DFT results

Sc-Zr-Mg compound Sc2ZrMg (#47) by MS-B86bl -> volume per atom 24.2 Å^3/atom
HfSn3O8 (hafnium tin oxide) (#3) by r²SCAN -> volume per atom 12.0 Å^3/atom
orthorhombic Cu2GeSe3, -1% biaxial strain parallel to (010) by r²SCAN -> volume per atom 21.3 Å^3/atom [measured: unstrained Cu2GeSe3 (Cc): volume = 21.48 Å³/atom (293 K, diffraction)]
Sc2GeTe (#194) by HSE -> volume per atom 23.3 Å^3/atom
Sc6SiGeC2 (#225), +0.8% biaxial strain parallel to (001) by r²SCAN -> volume per atom 17.6 Å^3/atom
BAl3P3As (#6) by r2SCAN+SOC -> volume per atom 18.8 Å^3/atom
C40 CrSi2, 5 GPa by r²SCAN -> volume per atom 11.3 Å^3/atom [measured: CrSi2 (P6422) at ambient pressure: volume = 12.02 Å³/atom (diffraction)]
VIrGe (vanadium iridium germanide) (#216) by r²SCAN -> volume per atom 16.2 Å^3/atom
InAl5N4As2 (#146), +0.8% biaxial strain parallel to (0001) by r²SCAN -> volume per atom 16.0 Å^3/atom
Sc-Zr-Cu compound Sc4ZrCu (#123) by r2SCAN+SOC -> volume per atom 22.1 Å^3/atom
Hg4BrCl5I2 (#42) by PET-OMAD-S+D3(BJ) (machine-learned potential) (remark: doubtful: it relaxed to a cell whose proportions differ from the given one's by over 8%) -> volume per atom 28.2 Å^3/atom
wurtzite GaN, [1-100] axis strained uniaxially by -2.4% by GFN1-xTB (tight binding) -> volume per atom 12.8 Å^3/atom [measured: unstrained GaN (P63mc): volume = 11.52 Å³/atom (diffraction)]
MgZnO2 (magnesium zinc oxide) (#160), +1.2% biaxial strain parallel to (10-10) by r²SCAN -> volume per atom 12.0 Å^3/atom
Y4CS2 (#65) by HSE03 -> volume per atom 22.5 Å^3/atom
Cd3HgS3Te (#25) by r²SCAN -> volume per atom 27.7 Å^3/atom
Y3GaAlN5 (yttrium gallium aluminum nitride) (#107) by GGA-PBEsol -> volume per atom 12.8 Å^3/atom
Nb-Mo-Cu compound NbMo2Cu (#123) by MACE-MPA-0 (machine-learned potential) -> volume per atom 15.3 Å^3/atom
LiYCl4 (lithium yttrium chloride) (#12), [010] axis strained uniaxially by +2% by r2SCAN+D3(BJ)-ATM -> volume per atom 25.3 Å^3/atom
Hf2TiSe6 (hafnium titanium selenide) (#12) by optB88-vdW -> volume per atom 24.5 Å^3/atom
W-Rh compound WRh4 (#87) by rMS-RPBEl -> volume per atom 14.0 Å^3/atom
Mg-Sc-Ir-Cu compound MgScIrCu (#216) by HSE -> volume per atom 16.0 Å^3/atom
TlHF2 (#166), [0001] axis strained uniaxially by +1% by PET-MAD-S 1.6 (machine-learned potential) -> volume per atom 19.4 Å^3/atom
FeAsTe (#14) by LDA+U -> volume per atom 17.2 Å^3/atom
ScPt2Pb (Fm-3m) by HSE -> volume per atom 18.6 Å^3/atom